Calculated properties

Ce4Os3 (space group C2/m) by the RPA on the bulk modulus (on r2SCAN's orbitals) => B_RPA 115 GPa
OsAlO4 (space group #14) by r2SCAN (remark: not an altermagnet) => current spin polarization along the optimal direction 0.00 %, maximum altermagnetic splitting ΔE_max 0.00 eV, average altermagnetic spin splitting 0.000 eV
MoLaO3 (001) (space group #62) by r2SCAN+U => surface energy γ 1.51 J m⁻²
PtCoFe2 (104) (space group #123) by r2SCAN => surface energy γ 2.11 J m⁻²
Ag4ZnS3 (space group R-3m) by r2SCAN+rVV10 => atomic volume 18.5 Å^3/atom
MoNa4Se5 (space group #1) by r2SCAN => computed bandgap 0.93 eV
Sr2N2Se (space group #141) by r2SCAN => shear elastic modulus 32 GPa, tensile modulus 81 GPa
Sn2NiO5 (space group #194) by r2SCAN+U+rVV10 => density 6.52 g cm⁻³, signed distance to the hull of all other phases (positive above) 305 meV per atom, density of states at the Fermi level 0.06 per eV per atom
Ti9ScN9 (space group #2) by PBEsol+DMFT at 600 K => magnetic-ion PDOS normalized to the total DOS at the poorer DMFT gap edge (0 when the gap is absent or determined by a wide band) 0.00 %
Mn4V2Si5 (space group #72), double counting: fixed, kelvin: 600 by PBEsol+DMFT at 600 K with a fixed double counting, paramagnetic => energy gap from paramagnetic DMFT 0.0 eV, DMFT mass renormalization 1.90, γ per formula unit (DMFT) 69.3 mJ/(mol K²), maximum persistent local moment μ_loc (one Cartesian component, paramagnetic DMFT) 0.98 Bohr magnetons, largest DMFT instantaneous on-site magnetic moment (z component) 2.12 Bohr magnetons
ruthenium sesquioxide (space group #167) by r2SCAN => density 7.94 g cm⁻³, cohesive energy 5.15 eV/atom, density of states at the Fermi level 0.415 per eV per atom
Ni6Co2LaCaB2 (space group #65) by r2SCAN => density 7.28 g cm⁻³, signed distance to the hull of all other phases (positive above) 53 meV per atom, cohesive energy 4.92 eV/atom, density of states at the Fermi level 0.43 per eV per atom
Au5CuSe3 (space group #1) by r2SCAN+rVV10 => density 11.46 g cm⁻³, signed distance to the hull of all other phases (positive above) 27 meV per atom, cohesive energy 3.53 eV/atom, density of states at the Fermi level 0.30 per eV per atom
NbSbSe4 (space group #10) by r2SCAN+rVV10 => atomic volume 25.3 Å^3/atom
cupric phosphate (space group #2) by r2SCAN+rVV10 => total magnetic moment per atom 0.00 μB/atom
TiW (space group Fd-3m) by BEEF-vdW => atomic volume 16.2 Å^3/atom
BiNi3O6 (space group P-31c) by r2SCAN+U+rVV10 => formation energy -1.08 eV/atom
Sr5MnO6 (space group Pca21) by r2SCAN => computed bandgap 1.98 eV
Au2TiSi (space group Pmmn) by PET-MAD, harmonic, on a structure that the potential relaxed and DFT didn't => lowest Γ-point optical phonon frequency from a machine-learned potential (negative if imaginary) 5 cm⁻¹, highest Γ-point phonon frequency without LO-TO splitting (machine-learning potential) 480 cm⁻¹, minimum phonon frequency over cell-doubling q-points with a machine-learned interatomic potential (negative values denote imaginary frequencies) 3 cm⁻¹, most negative phonon frequency (MLIP, 0 if no imaginary modes) 0 cm⁻¹, highest phonon wavenumber calculated with a machine-learning force field 490 cm⁻¹, MLIP-predicted mean phonon wavenumber 183 cm⁻¹
MnTiGe (10-11) (space group #189) by r2SCAN => surface energy γ 1.91 J m⁻²
iron digermanide (space group #123) by r2SCAN => maximum atomic magnetic moment μ_max 2.00 Bohr magnetons, J_s 0.47 T, spin polarization ratio at the Fermi energy (absolute value) 7 %, energy of the lowest non-ferromagnetic order relative to the ferromagnetic state 9 meV per magnetic atom; vs experimental value: FeGe2 (I4/mcm): ordered moment 1.2 μB (for Fe)
AuBiCeCaO6 (210) (space group #10) by PBEsol => ionization potential 5.43 eV
boron bismuthide (space group #2) by r2SCAN+rVV10 => density 8.32 g cm⁻³, signed distance to the hull of all other phases (positive above) 51 meV per atom, cohesive energy 4.37 eV/atom, density of states at the Fermi level 0.11 per eV per atom
ScCo6In4Ga2 (space group P6/mmm) by PBEsol => formation energy -0.17 eV/atom